GGA-PBEsol predicts that matlockite-type BaFCl has an atomic volume of 23 Å³ per atom. When BaFCl (P4/nmm) is measured, the volume is 23.25 Å³/atom (diffraction). GGA-PBEsol predicts that BeZnS2 (P3m1) (+1.5% biaxial strain in the (0001) plane) has an atomic volume of 17 Å³ per atom. MACE-MPA-0 (machine-learned potential) predicts that antifluorite Na₂Se has an atomic volume of 27 Å³ per atom. In the lab, Na2Se (Fm-3m) shows a volume of 26.31 Å³/atom (diffraction). PET-MAD-S 1.6 (machine-learned potential) predicts that InAlN₂ (R3m) (biaxially strained by +0.5% in the (0001) plane) has an atomic volume of 13 Å³ per atom. MEAM (force field) predicts that hcp Li (P63/mmc) (-1.5% uniaxial strain along [0001]) has an atomic volume of 21 Å³ per atom. In experiments on unstrained Li (P63/mmc), the volume is 21.34 Å³/atom (78 K, diffraction). GGA-PBEsol gives SnSi₃ (P4̄m2) (biaxially strained by +0.75% in the (001) plane) an atomic volume of 23 Å³ per atom. RPBE predicts that TaRhRu₂ (P4/mmm) has an atomic volume of 15 Å³ per atom. GGA-PBE gives Au₂Pb (Fd3̄m) an atomic volume of 22 Å³ per atom. In experiments on it, the volume is 20.75 Å³/atom (diffraction). RPBE predicts that zinc blende ZnSe (biaxially strained by -1% in the (111) plane) has an atomic volume of 25 Å³ per atom. When unstrained ZnSe (F-43m) is measured, the volume is 22.76 Å³/atom (diffraction). MACE-MPA-0 (machine-learned potential) predicts that hcp Y (P6₃/mmc) (under an applied pressure of 4.5 GPa) has an atomic volume of 30 Å³ per atom. Measurements on Y (P63/mmc) at ambient pressure find a volume of 33.79 Å³/atom (diffraction). GGA-PBEsol gives Al2BSb3 (I-4m2) an atomic volume of 25 Å³ per atom. DFT-LDA gives Ir₃Pt (P6̄m2) an atomic volume of 14 Å³ per atom.